orthorhombic CTe2 (Pbcn, no. 60) (at 1 gigapascals) was studied in rVV10, where its mean atomic volume equals 31 Å3/atom. Within DFT-LDA, CdZn5S4Te2 (R3) is found to have a mean atomic volume of 22 Å3/atom. orthorhombic K2HfHF5 (Amm2, no. 38) (at 4 gigapascals) was studied in HSE06 hybrid DFT, where its mean atomic volume equals 13 Å3/atom. Within rigid-ion Morse (force field), rhombohedral CoGeO3 (R32, no. 155) is found to have a mean atomic volume of 10 Å3/atom. Measurements on CoGeO3 (C2/c) find a volume of 11.11 Å³/atom (diffraction). rhombohedral SrCaIrRh3 (R3m, no. 160) (under biaxial strain of +2% in the (11-20) plane) was studied in r2SCAN meta-GGA, where its mean atomic volume equals 19 Å3/atom. Within DFT (PBEsol), tetragonal MnNi14Sn (P4/mmm, no. 123) is found to have a mean atomic volume of 11 Å3/atom. TiNbAu8 (P4/m) was studied in MACE-MPA-0 (machine-learned potential), where its mean atomic volume equals 18 Å3/atom. Within DFT (PBEsol), tetragonal SrCaPd8Sn4 (I422, no. 97) is found to have a mean atomic volume of 20 Å3/atom. CaLa2MnO6 (R-3) was studied in MACE-MPA-0 (machine-learned potential), where its mean atomic volume equals 13 Å3/atom. rhombohedral CsCuF6 (R-3, no. 148) was studied in PET-OMAD-S (machine-learned potential), where its mean atomic volume equals 17 Å3/atom. tetragonal CrHfF6 (I4/mmm, no. 139) (ferromagnetic) was studied in LDA+U, where its mean atomic volume equals 17 Å3/atom. orthorhombic KLaAs (Imm2, no. 44) (at 2 gigapascals) was studied in DFT (PBEsol), where its mean atomic volume equals 29 Å3/atom.